## Hf₃In (Pm3̄n), at 6 GPa
HSE results
calculated band gap: 0.0 eV

## GeHf (P6₃/mmc)
HISS+SOC results
calculated band gap: 0.0 eV
observed: GeHf (Pnma): band gap 0 eV (metallic, no gap)

## Cd₄Cu (I4/mmm), on the lattice of Au4Cu
HSE results
calculated band gap: 0.0 eV

## caesium hexafluorobromate (CsBrF₆) (R3̄m), +0.75% biaxial strain in the (11-20) plane
HISS+SOC results
calculated band gap: 5.7 eV